Simulation summary

Calculations on orthorhombic calcium stannate with HSE06 yield a calculated band gap E_g of 4.19 eV. Experiment gives CaSnO3 (Pnma) a band gap of 4.6 eV (powder, diffuse reflectance).
With HSE06, we obtain for tetragonal mercuric fluoride (space group No. 113) a calculated band gap E_g of 2.79 eV.
With r2SCAN+rVV10, we obtain for rhombohedral Lu₄NH₄ (space group No. 166) a calculated band gap E_g of 0.00 eV.
Calculations on monoclinic PdGeS₃ (space group No. 12) with HSE06 yield a calculated band gap E_g of 2.17 eV.
Calculations on monoclinic TlGeI₂Br (space group No. 8) with HSE06 yield a calculated band gap E_g of 1.01 eV.
Calculations on monoclinic La₂ZnSnO₆ (space group No. 14) with HSE06 yield a calculated band gap E_g of 4.70 eV.
Calculations on orthorhombic TlPbPS₄ (space group No. 62) with r2SCAN+rVV10 yield a calculated band gap E_g of 2.32 eV.
With HSE06, we obtain for alpha-MgCl2 (space group R-3m) a calculated band gap E_g of 6.97 eV. Experimentally, it has a band gap of 9.2 eV.
Calculations on Ba2GaTaO6 (space group Fm-3m) with HSE06 yield a calculated band gap E_g of 5.58 eV.
With r2SCAN, we obtain for triclinic LiZn₃BO₅ (space group No. 1) a calculated band gap E_g of 2.84 eV.
Calculations on monoclinic disilicon dinitride oxide (space group No. 15) with HSE06 yield a calculated band gap E_g of 6.62 eV.
With HSE06, we obtain for rhombohedral lead scandium tantalate a calculated band gap E_g of 4.06 eV.